* HfNb2P (Cmcm): HSE06 hybrid DFT calculated E_gap 0.00 eV
* Zr4GaSi (I422, no. 97), neutral V(Si), relative to the pure elements, supercell of 24 atoms: PET-OMAD-S (machine-learned potential) E_f 3.57 eV
* Hf2Ga2Al (P4/mbm, no. 127), Ti(Hf), on 1 of 16 sublattice sites: r2SCAN meta-GGA N(E) within ~0.4 eV of E_F 0.432 states/eV per atom
* CoFe (Pm-3m): r2SCAN meta-GGA volume 11.4 A^3/atom; vs measured: volume = 11.66 Å³/atom (diffraction)
* CuAsSe2 (Pna21, no. 33): r2SCAN meta-GGA volume 23.8 A^3/atom
* TiTaSi (P4/nmm): DFT (PBEsol) N(E) within ~0.2 eV of E_F 0.579 states/eV per atom, polycrystalline shear modulus in the Voigt-Reuss-Hill approximation 88.29 GPa, Hill-averaged Young's modulus 228.9 GPa, c11 253.4 GPa, c12 188.3 GPa, c13 107.0 GPa
* HfNb6Mo2(001) (C2/m, no. 12), t_film = 9.3 Å: HSE06 hybrid DFT (remark: doubtful: it includes the strain energy of another functional's geometry) surface formation energy 2.41 J m⁻²
* La2YSbP (Pmc21): vdW-DF-cx (remark: doubtful: it includes the strain energy of another functional's geometry) excess enthalpy over a mechanical mixture of P4/mbm La2YSb2 and P4/mbm La2YP2 27.43 meV/atom
* Zr2Ge, thin (101)-oriented layer, thickness ≈ 10 Å, Fe substituted for the outermost Ge: DFT-LDA N(E) within ~0.2 eV of E_F 0.951 states/eV per atom
* In4Ga4As7Sb (Pm, no. 6), neutral V(In) (site 4 of 4), relative to the pure elements, supercell of 32 atoms: DFT-LDA (remark: doubtful: it includes the strain energy of another functional's geometry) E_f 3.19 eV
* WSTe(001) (F-43m, no. 216), t_film = 10.2 Å: r2SCAN+SOC (remark: doubtful: it includes the strain energy of another functional's geometry) surface formation energy 0.44 J m⁻²
* Nb3Se2 (I4/mmm), sheet, 2 layers: HSE06+D3(BJ) N(E) within ~0.2 eV of E_F 0.294 states/eV per atom
* Co2NiIr2Al5 (Cm, no. 8): DFT (PBEsol) N(E) within ~0.4 eV of E_F 0.465 states/eV per atom, spin polarisation in the vicinity of the Fermi level 3.47 %, highest spin moment of any atom 0.374 Bohr magnetons, excess enthalpy over a mechanical mixture of C2/m Co2Ni3Al5 and C2/m Co2Ir3Al5 13.75 meV/atom
* MnCuGa(10-10) (P-62m, no. 189), t_film = 8.1 Å: r2SCAN meta-GGA magnetic moment per atom 1.35 Bohr magnetons per atom
* VCr2Pt8(001) (Immm, no. 71), t_film = 17.3 Å: DFT (PBEsol) surface formation energy 2.32 J m⁻²
* Zr3Mn2Zn (P4/mmm), (110) surface, 9.0 Å film: WC N(E) within ~0.2 eV of E_F 1.123 states/eV per atom, spin polarisation in the vicinity of the Fermi level -45.28 %, highest spin moment of any atom 2.235 Bohr magnetons
* Sn3Ge5 (Cm, no. 8), neutral V(Sn) (site 3 of 3), in the germanium-rich limit, using a cell of 32 atoms: mBEEF (remark: doubtful: it includes the strain energy of another functional's geometry) E_f 2.67 eV
* MgCdZn3Te5(010) (Cm, no. 8), t_film = 6.6 Å: HISS+SOC (remark: doubtful: the step to a band edge, which was taken from another method's bands, may not hold here) CBM depth below vacuum 3.31 eV
* Sb2Te3 (Fdd2, no. 43), Cd(Sb), on 1 of 12 sublattice sites: DFT-LDA calculated maximum gap around the Fermi energy 0.325 eV, calculated ε(lowest unoccupied) − ε(highest occupied) 0.000 eV; vs measured: undoped Sb2Te3 (R-3m): band gap = 0.3 eV (300 K)
* Ag5Cu (P4/mmm): DFT (PBEsol) (remark: without LO-TO splitting) highest Γ-point phonon frequency 200 cm^-1
* ZrCuGa(11-20) (P-6m2, no. 187), t_film = 6.2 Å: r2SCAN meta-GGA N(E) within ~0.2 eV of E_F 0.698 states/eV per atom
* Pb6SSe2Te3 (P1), neutral Pb vacancy (next to 2 Se and 4 Te), 24-atom cell, from the pure elements: PET-MAD-S 1.6 (machine-learned potential) E_f 1.32 eV
* Ta2W4Mo (R-3m, no. 166), Mn(W) (next to 3 Mo, 4 Ta and 7 W), on 1 of 16 sublattice sites: HSE06 hybrid DFT N(E) within ~0.4 eV of E_F 0.313 states/eV per atom
* K3NbO2S2 (Fmm2, no. 42): rMS-RPBEl hole effective mass (harmonic mean over directions) 2.905 m_0